Compound, Symmetry, Case, Method, Result, experimental value
MnP-type iridium monosilicide, Pnma, -, GGA-PBEsol, lattice parameter a 5.538 Å; b 3.211 Å; unit-cell parameter c 6.287 Å; mass per unit volume 13.09 g/cc; average nearest-neighbor distance 2.410 Å; minimum interatomic distance 2.410 Å, "a = 5.558, b = 3.211, c = 6.273 Å (diffraction, on the paper's own axes), density = 13.067 g/cm³ (MnP type, X-ray density)"
AlRh3, P6_3/mmc, "Ga_Al center, 1 of 6 replaced", r²SCAN, lattice parameter a 5.407 Å; unit-cell parameter c 4.335 Å; ⟨d⟩ from the doped site to its 12 NNs 2.690 Å; volume change per atom 0.140 %, -
Cd3S4Zn, P1, -, LDA, lattice parameter a 3.974 Å; b 6.921 Å; unit-cell parameter c 6.928 Å, -
zirconium titanate, Pmmm, -, r²SCAN, lattice parameter a 3.126 Å; b 6.689 Å; unit-cell parameter c 6.729 Å; mass per unit volume 4.794 g/cc; average nearest-neighbor distance 2.009 Å; average distance between Zr and its 6 nearest neighbours 2.070 Å, "ZrTiO4 (orthorhombic, Pbcn): density = 5.15 g/cm³ (theoretical density from unit cell)"